## cubic Cs2FeCdGe6N6 (space group Fm-3m)
TPSS results
electron effective mass: 0.61 m₀

## tetragonal TiVC2 (space group P4/mmm)
DFT (PBE) results
lowest zone-center optical phonon frequency (negative if imaginary): 280.0 cm^-1

## AlSb (space group F-43m)
PBEsol+D3(BJ) results
atomic volume: 28.5 Å³/atom
experiment: volume = 28.86 Å³/atom (diffraction)

## tetragonal KAg2PS4 (space group I-42m), at 2 GPa
DFT (PBEsol) results
lowest zone-center optical phonon frequency (negative if imaginary): 21.74 cm^-1
relative permittivity ε_r (electronic contribution, averaged over directions): 6.499
direction-averaged n(0): 2.549

## monoclinic MgSnGe2O7 (space group C2)
MACE-MPA-0 (machine-learned potential) results
atomic volume: 12.6 Å³/atom

## rhombohedral ordered Cd0.5Zn0.5MnTe2 (space group R3m)
DFT (PBE) results
formation energy from the elements: -0.27 eV/atom

## HfTaNb2N4 (space group Pmm2)
DFT-LDA results
atomic volume: 10.5 Å³/atom

## GeSb2S4, 2D sheet, -1% biaxial strain in its plane
DFT (PBEsol) results
strain energy E_s: 1.667 meV per atom

## rhombohedral ordered Ge0.25Sn0.75S1.75Te0.25 (space group R3m)
DFT (PBE) results
atomic volume: 24.8 Å³/atom

## HfNb2CN2 (space group C2/c)
PET-OMat-S (machine-learned potential) results
max. Γ phonon freq. (computed cell): 665.6 cm^-1
relative energy vs. Immm ordering: -15.49 meV per atom

## Ba3ICl5, sheet, on the lattice of Pb3ICl5
HSE06@PBE results
calculated band gap: 5.31 eV

## monoclinic NbSe2Br2 (space group C2/m), +3.6% biaxial strain in the (001) plane
PBE+D3(BJ) results
electron effective mass: 0.57 m₀

## rhombohedral C (space group R-3m), -2% biaxial strain in the (0001) plane
rev-vdW-DF2 results
strain energy E_s: 29.28 meV per atom
mean biaxial stress (tension positive): -27.02 GPa

## hexagonal Ti4ZnSnC2 (space group P-6m2)
DFT (PBEsol) results
formation energy from the elements: -0.70 eV/atom

## orthorhombic Ge7C (space group Amm2)
GFN1-xTB (tight binding) results
remark: without LO-TO splitting
highest phonon wavenumber at q = 0 (without LO–TO splitting): 401 cm^-1

## orthorhombic MgPbO2 (space group Amm2), -0.5% biaxial strain in the (010) plane
DFT (PBEsol) results
calculated minimum vertical band gap: 1.198 eV

## Ti2ZrO6 (space group Immm), on the lattice of Hf2ZrO6
mBJ results
remark: doubtful
hole effective mass (harmonic mean over directions): 0.675 m₀

## B2 MnHg, -1.5% biaxial strain in the (111) plane
MACE-MPA-0 (machine-learned potential) results
atomic volume: 17.9 Å³/atom
experiment: unstrained MnHg (Pm-3m): volume = 18.38 Å³/atom (diffraction)

## MgZnO2 (space group P4/mmm), +3% biaxial strain in the (001) plane
GW (G₀W₀@PBE) results
calculated minimum vertical band gap: 4.070 eV
experiment: MgZnO2 (alloy, P63mc): band gap = 4.5 eV (film)

## tetragonal TiO2 (space group P42/mnm), on the lattice of SnO2
r2SCAN meta-GGA results
hole effective mass (harmonic mean over directions): 2.320 m₀
experiment: unstrained TiO2 (anatase, I41/amd): hole mass = 0.8 m_e

## θ-Al2Cu, +3% biaxial strain in the (001) plane
DFT (PBEsol) results
strain energy E_s: 16.39 meV per atom
mean biaxial stress (tension positive): 6.018 GPa

## monoclinic GaAl5As6 (space group Cm), +1% uniaxial strain along [100]
DFT (PBE) results
maximum first-shell bond length around gallium: 2.513 Å
mean strain normal to the load axis: -0.252 %

## ordered MoSe0.5Te1.5, 2D sheet, +1% uniaxial strain along a shortest lattice vector
PET-OMAD-S (machine-learned potential) results
strain energy E_s: 1.076 meV per atom
2D uniaxial stress σ (positive in tension): 0.966 N/m

## rocksalt ZrN (space group Fm-3m)
RPBE results
electronic density of states near the Fermi level (within about 0.2 eV): 0.346 states/eV per atom
⟨v_F⟩: 9.883 10⁵ m/s

## orthorhombic FeSe2, +1.2% uniaxial strain along [010]
GW (G₀W₀@PBE) results
remark: doubtful: the k-points may have missed a band edge, or a crossing of bands
calculated band gap: 0.55 eV
experiment: unstrained FeSe2 (orthorhombic, Pnnm): band gap = 1.0 eV

## rocksalt CdS (space group Fm-3m)
r2SCAN meta-GGA results
atomic volume: 20.4 Å³/atom
experiment: CdS (F-43m): volume = 24.81 Å³/atom (diffraction)

## tetragonal SrCo2Ge2 (space group I4/mmm)
RPBE results
electronic density of states near the Fermi level (within about 0.2 eV): 0.495 states/eV per atom

## beta-NaS
DFT (PBE) results
hole effective mass (harmonic mean over directions): 0.992 m₀

## monoclinic NiCu7 (space group C2/m)
DFT-LDA results
remark: without LO-TO splitting
highest phonon wavenumber at q = 0 (without LO–TO splitting): 297 cm^-1

## rock-salt PbSe (space group Fm-3m), -1.6% uniaxial strain along [110]
DFT (PBEsol) results
remark: without LO-TO splitting
highest phonon wavenumber at q = 0 (without LO–TO splitting): 58 cm^-1
experiment: unstrained PbSe (NaCl type, Fm-3m): zone-centre TO phonon = 44 cm⁻¹ (77 K)

## CsCl-type GdCd (space group Pm-3m), on the lattice of TmCd
DFT-LDA results
total magnetic moment per atom: 3.69 μB/atom

## rhombohedral ordered Hf0.5Ti0.5O2 (space group R-3m), on the lattice of HfZrO4
DFT (PBEsol) results
mean nearest-neighbour (NN) spacing: 2.124 Å
avg. NN distance at the Ti site (8 neighbors): 2.146 Å